DFT results

We ran PBEsol on MgZn<sub>3</sub>O<sub>4</sub> [P3m1] (+1.2% isotropic strain within the (0001) plane) and found that its calculated E<sub>g</sub>^dir is 1.056 eV. As measured, Mg0.25Zn0.75O (alloy, wurtzite, P63mc) has a band gap of 3.8 eV (film, 300 K, optical absorption).

We ran r²SCANh on I1 Mg1 Sc1 Te2 [I-4m2, no. 119] and found that its calculated E<sub>g</sub>^dir is 1.775 eV.

When ZrO2 [P42/nmc] (+1% uniaxial strain along [110]) is calculated with GLLB-SC, the calculated E<sub>g</sub>^dir is 7.204 eV. In the lab, ZrO2 (tetragonal, P42/nmc) shows a smallest direct gap of 5.87 eV (film, nanostructure, 5 nm layers in Al2O3 nanolaminate, Al2O3 absorption subtracted, optical transmission and reflection).

When K<sub>6</sub>O<sub>2</sub>BrI [P4/mmm] is calculated with GW (G₀W₀@PBE), the calculated E<sub>g</sub>^dir is 1.960 eV.

When WSSe [P-3m1] (under uniaxial strain of +0.75% in the [11-20] direction) is calculated with RPBE, the calculated E<sub>g</sub>^dir is 1.673 eV. Measurements on WSSe (alloy, P63/mmc) find an optical gap of 1.77 eV (1 layer, micro-photoluminescence peak).

When SrC<sub>2</sub>N<sub>2</sub>S<sub>2</sub> [C2/c] (under uniaxial strain of -1.6% in the [010] direction) is calculated with HSEsol, the calculated E<sub>g</sub>^dir is 4.900 eV.

We ran HSEsol on Cd5S2Se2Te [I-4m2] and found that its calculated E<sub>g</sub>^dir is 1.300 eV.

When ScYAl<sub>2</sub>O<sub>6</sub> [P-3m1] (pressurized to 5 GPa) is calculated with HSE06, the calculated E<sub>g</sub>^dir is 5.980 eV.

When GeSiO4 [Cmmm] is calculated with HSE03, the calculated E<sub>g</sub>^dir is 4.407 eV.

When Sb<sub>4</sub>STe<sub>5</sub> [Pm] is calculated with PBE0, the calculated E<sub>g</sub>^dir is 1.048 eV.

We ran PBE on CsRbGe<sub>2</sub>Cl<sub>6</sub> [Pm] (under uniaxial strain of +1.6% in the [100] direction) and found that its calculated E<sub>g</sub>^dir is 3.876 eV.

We ran HSE06 on SnSiO<sub>4</sub> [P2] (+2.4% isotropic strain within the (010) plane) and found that its calculated E<sub>g</sub>^dir is 3.868 eV.

When KO<sub>3</sub>Cl [Pnma] ([001]–[100] shear strain: +6.75%) is calculated with WC, the calculated E<sub>g</sub>^dir is 5.595 eV. In the lab, unstrained KO3Cl (P21/m) shows a band gap of 8.0 eV (reflection and photoemission yield spectra).

When NaOH [Pbcm] (-0.75% biaxial strain in the (010) plane) is calculated with PBEsol, the calculated E<sub>g</sub>^dir is 3.429 eV.

We ran LDA on Ca3GeS [Imma] (-3% uniaxial strain along [010]) and found that its calculated E<sub>g</sub>^dir is 0.478 eV.

When WMoSeSTe<sub>2</sub> [P3m1] (under uniaxial strain of +0.8% in the [11-20] direction) is calculated with HSE06, the calculated E<sub>g</sub>^dir is 1.270 eV.